DFT results

[SCAN] Al3NSb2 (space group #156): atomic volume = 22.3 Å³ per atom
[PBEsol] titanium molybdenum nitride TiMoN2 (space group #187) (remark: doubtful: it includes the strain energy of another functional's geometry): ΔHf = -1.16 eV atom⁻¹
[SevenNet-l3i5 (machine-learned potential)] nickel(II) oxide (NiO) (space group #131), +2% [100] uniaxial strain: lowest optical phonon frequency at Γ (imaginary shown as negative) = 114.1 cm-1
[PBE] zirconium titanium nitride ZrTi4N5 (space group #71), at 3 GPa: mean density of states in a window of roughly ±0.2 eV centred on EF = 0.395 states/eV per atom
[PBEsol] Ga2AsP (space group #8), -2% [001] uniaxial strain: atomic volume = 21.0 Å³ per atom
[PBEsol] SnTeO4 (space group #65): cell length a = 6.957 angstrom, unit-cell edge length b = 6.973 angstrom, lattice constant c = 3.300 angstrom, theoretical density = 6.437 g/cm³, avg. NN distance rNN = 2.098 angstrom, shortest bond length from Te to its first coordination sphere = 2.170 angstrom
[PET-MAD-S 1.6 (machine-learned potential)] In3Al3PAs5 (space group Cm), -4.5% uniaxial strain along [001]: atomic volume = 24.5 Å³ per atom
[r2SCAN] InPbSi (space group P63/mmc), at 1.5 GPa: mean density of states in a window of roughly ±0.2 eV centred on EF = 0.406 states/eV per atom
[PBEsol] Sn3BiSb5Te12, two-dimensional structure: EA = 4.30 eV
[vdW-DF-cx] BN (space group Fmm2), -1% uniaxial strain along [010]: atomic volume = 8.6 Å³ per atom [expt.: unstrained BN (F-43m): volume 5.91 Å³/atom (diffraction)]
[LDA] ZrSi7C8 (space group P3m1): theoretical density = 3.675 g/cm³, avg. NN distance rNN = 1.899 angstrom, cell length a = 3.109 angstrom, lattice constant c = 20.72 angstrom, mean bond length between the Zr site and its 4 nearest neighbours = 2.109 angstrom
[PBEsol] InGaPSb (space group Pmm2), +1.6% biaxial strain in the (010) plane: cell length a = 4.253 angstrom, unit-cell edge length b = 4.214 angstrom, lattice constant c = 6.126 angstrom, theoretical density = 5.102 g/cm³, avg. NN distance rNN = 2.540 angstrom, shortest bond length from Sb to its first coordination sphere = 2.628 angstrom